Calculated properties

Q: What does PBEsol give for A15 Ti₃Ir (Pm-3n) (remark: without LO-TO splitting)?
A: The highest-frequency Γ mode without LO–TO splitting is 325 cm^-1.

Q: What does r2SCAN give for orthorhombic Nb1 W3 (Immm) (at a pressure of 8 GPa) (remark: without LO-TO splitting)?
A: The highest-frequency Γ mode without LO–TO splitting is 276 cm^-1.

Q: What does PBEsol give for zinc-blende ZnS (biaxially strained by -1% in the (111) plane) (remark: without LO-TO splitting)?
A: The highest-frequency Γ mode without LO–TO splitting is 287 cm^-1.
In the lab, unstrained ZnS (F-43m) shows a highest zone-centre phonon of 278 cm⁻¹ (at 16 K, by Raman scattering).

Q: What does r2SCAN give for monoclinic Cd1 O6 Ta2 (C2/m) (remark: without LO-TO splitting)?
A: The highest-frequency Γ mode without LO–TO splitting is 853 cm^-1.

Task: estimate the r2SCAN result for hexagonal Mg3 Ti4 (P6/mmm) (with the lattice vectors of Ti₄Al₃) (remark: without LO-TO splitting).
Answer: highest-frequency Γ mode without LO–TO splitting 539 cm^-1

Q: What does PET-MAD-S 1.6 (machine-learned potential) give for Cu3Sn (P63/mmc) (remark: without LO-TO splitting)?
A: The highest-frequency Γ mode without LO–TO splitting is 218 cm^-1.

Task: estimate the MACE-MPA-0 (machine-learned potential) result for orthorhombic Ir1 Ni1 Ru2 (Pmm2) (remark: without LO-TO splitting).
Answer: highest-frequency Γ mode without LO–TO splitting 184 cm^-1

Task: estimate the PBEsol result for rhombohedral As5 Ga2 In3 (R3m) (remark: without LO-TO splitting).
Answer: highest-frequency Γ mode without LO–TO splitting 255 cm^-1
Experiment gives In0.6Ga0.4As (alloy, F-43m) a highest zone-centre phonon of 255 cm⁻¹ (far-infrared reflectivity).

Task: estimate the SevenNet-l3i5 (machine-learned potential) result for monoclinic Ni1 V1 (P2₁/m) (-1.6% uniaxial deformation along [010]) (remark: without LO-TO splitting).
Answer: highest-frequency Γ mode without LO–TO splitting 285 cm^-1

Task: estimate the MACE-MPA-0 (machine-learned potential) result for La6Al2O (Fm-3m) (+1.5% uniaxial strain along [110]) (remark: without LO-TO splitting).
Answer: highest-frequency Γ mode without LO–TO splitting 243 cm^-1

Q: What does PBEsol give for cubic Mg4 S1 Se3 (Pm-3m) (remark: without LO-TO splitting)?
A: The highest-frequency Γ mode without LO–TO splitting is 243 cm^-1.

Q: What does MACE-MPA-0 (machine-learned potential) give for GeSe2 (Pa-3) (on the lattice of PbSe2) (remark: without LO-TO splitting)?
A: The highest-frequency Γ mode without LO–TO splitting is 210 cm^-1.